DFT results

InBSb2 [R3] by DFT (LDA) → volume per atom 24.1 Å3/atom
Sc2AlGaO6 [Cm], under 4 GPa pressure by DFT-PBEsol → volume per atom 10.6 Å3/atom
SrTi2SnO6 [P4/mmm] by MACE-MPA-0 (machine-learned potential) → volume per atom 12.3 Å3/atom
In2Ga6Se5S3 [P3m1] by PBE+D3(BJ) → volume per atom 24.4 Å3/atom
La2Ni2In [P4/mbm] by SevenNet-0 (machine-learned potential) → volume per atom 22.7 Å3/atom
Ca2TaSnO6 [P4/mmm] by MACE-MPA-0 (machine-learned potential) → volume per atom 13.5 Å3/atom
wurtzite GaN, (0001) plane strained biaxially by -0.75% by Stillinger-Weber (force field) → volume per atom 11.4 Å3/atom; vs measured: unstrained GaN (P63mc): volume 11.52 Å³/atom (diffraction)
HfMoO5 [Pm], (001) plane strained biaxially by -1.5% by PET-OMat-S+D3(BJ) (machine-learned potential) → volume per atom 13.3 Å3/atom
stishovite (SiO2) by DFT-PBE → volume per atom 8.0 Å3/atom; vs measured: volume 7.75 Å³/atom (diffraction)
Co2Pd [P-3m1] by MEAM (force field) → volume per atom 12.5 Å3/atom
löllingite-type RuAs2 by DFT-PBE → volume per atom 17.2 Å3/atom; vs measured: volume 16.61 Å³/atom (diffraction)
Cd2ZnS2Se [P3m1], [11-20] axis strained uniaxially by +2.4% by Stillinger-Weber (force field) → volume per atom 24.4 Å3/atom
NaCoF4 [Cmmm], -0.5% biaxial strain in the (001) plane by MACE-MPA-0 (machine-learned potential) → volume per atom 14.0 Å3/atom
InGaN2 [P-4m2], +1% biaxial strain in the (001) plane by DFT (LDA) → volume per atom 13.2 Å3/atom
CaZnBiF [P4/nmm] by optB88-vdW → volume per atom 21.0 Å3/atom
CdSnCu2Se4 [C2] by PBE+D3(BJ) → volume per atom 20.1 Å3/atom; vs measured: CdSnCu2Se4 (I-42m): volume 24.26 Å³/atom (diffraction)